First-principles data

When the (110) surface of rock-salt LiCl [Fm-3m] (19.7 Å film) is calculated with DFT-PBEsol, the ionization potential (IP) is 6.68 eV. When the (11-20) surface of MgZnTe2 [P3m1] (4.4 Å film) is calculated with WC, the ionization potential (IP) is 5.86 eV. We ran DFT-HSE06 on AuCu3OS (11-20) [No. 160] (d_slab = 9.8 Å) and found that its ionization potential (IP) is 6.03 eV. We ran DFT-HSE06 on the (11-20) surface of AgCuCl2 [P3m1] (5.9 Å film) and found that its ionization potential (IP) is 6.78 eV. We ran HSEsol on a sheet of BN and found that its ionization potential (IP) is 6.69 eV. When a 2D slab of SnPb3O4 [No. 107] (3-layer-thick film) is calculated with PBE0@PBE (remark: doubtful), the ionization potential (IP) is 3.97 eV. We ran revPBE on tantalum(V) oxide (010) [No. 65] (d_slab = 13.0 Å) and found that its ionization potential (IP) is 5.44 eV. When a 2D slab of 1T-platinum(IV) selenide (1L) is calculated with DFT-r2SCAN, the ionization potential (IP) is 5.95 eV. When Ge2Si (100) [No. 12] (6.0 Å thick hydrogen-passivated film) is calculated with DFT-PBE, the ionization potential (IP) is 4.62 eV. When trilithium arsenide (11-20) [No. 191] (d_slab = 9.0 Å) is calculated with r2SCAN+D3(BJ), the ionization potential (IP) is 4.18 eV. When hafnium zirconate (001) [No. 4] (d_slab = 10.5 Å) is calculated with DFT-PBE, the ionization potential (IP) is 3.80 eV. We ran DFT-PBEsol on BaPbSn2O6 (100) [No. 121] (d_slab = 11.7 Å) and found that its ionization potential (IP) is 5.85 eV. We ran PBE+rVV10L on a 2D slab of 2H-tungsten telluride (3-layer-thick film) and found that its ionization potential (IP) is 4.67 eV. When gallium(III) nitride (10-10) (d_slab = 11.2 Å) is calculated with SCAN, the ionization potential (IP) is 5.93 eV. In experiments on GaN (P63mc), the ionisation energy is 7.5 eV (p-type; sum of electron affinity and band gap). We ran DFT-r2SCAN on the (11-20) surface of Zn2SSe [R3m] (7.9 Å film) and found that its ionization potential (IP) is 6.19 eV. We ran PBEsol+D3(BJ) on a 2D slab of In2SeS [No. 164] (2-layer-thick film) and found that its ionization potential (IP) is 5.81 eV. When a 2D slab of alpha-platinum(IV) oxide [No. 164] (2-layer-thick film) is calculated with PBE0@PBE, the ionization potential (IP) is 8.53 eV. We ran DFT-PBE on a 2D slab of Ge5CP6 and found that its ionization potential (IP) is 5.54 eV. We ran SCAN on monoclinic caustic soda (010) [No. 11] (d_slab = 8.4 Å) and found that its ionization potential (IP) is 4.48 eV. We ran r2SCAN+rVV10 on a 2D slab of stannous oxide [No. 31] (1L) and found that its ionization potential (IP) is 5.72 eV. In experiments on SnO (P4/nmm), the ionisation energy is 4.65 eV (film, p-type, measured in air, photoelectron spectroscopy in air). We ran PBE+D3(BJ) on a 2D slab of gallium monosulfide [No. 186] (2-layer-thick film) and found that its ionization potential (IP) is 5.98 eV. In the lab, GaS (P63/mmc) shows an ionisation energy of 6.5 eV (ultraviolet photoemission in ultrahigh vacuum). We ran PW91 on In3Cu5O4 (100) [No. 3] (d_slab = 4.5 Å) and found that its ionization potential (IP) is 4.32 eV. We ran PBE+D3(BJ) on InAl2Sb3 (010) [No. 44] (d_slab = 13.5 Å) and found that its ionization potential (IP) is 4.66 eV. We ran PBE+D3(BJ) on CaCl2-type calcium dibromide (001) [No. 58] (d_slab = 10.8 Å) and found that its ionization potential (IP) is 6.30 eV.